Calculated properties

When PbSb2O6-type MnSb2O6 is calculated with HSE12s, the largest local magnetic moment (spin contribution) is 4.571 μ_B. When MnSb2O6 (trigonal chiral P321) is measured, the ordered moment is 4.6 μB (for Mn, 2.6 K, neutron powder diffraction).
We ran SCAN+rVV10 on ZrTiMoO6 (space group P1) and found that its largest local magnetic moment (spin contribution) is 1.564 μ_B.